Computed values

| formula | symmetry | system | method | cell volume per atom [Å^3/atom] | experiment |
|---|---|---|---|---|---|
| V5Nb | P-3m1, #164 | +1% uniaxial strain along [0001] | MACE-MPA-0 (machine-learned potential) | 14.2 | - |
| NpSbTe | P4/nmm, #129 | - | PET-OMat-S (machine-learned potential) | 28.4 | - |
| ordered ZnSe0.25S0.25Te0.5 | Aem2, #39 | - | optPBE-vdW | 25.8 | - |
| Ti3Al | P63/mmc | +0.5% biaxial strain in the (11-20) plane | r2SCAN+D3(BJ)-ATM | 16.4 | unstrained Ti3Al (P63/mmc): volume 16.72 Å³/atom (300 K, diffraction) |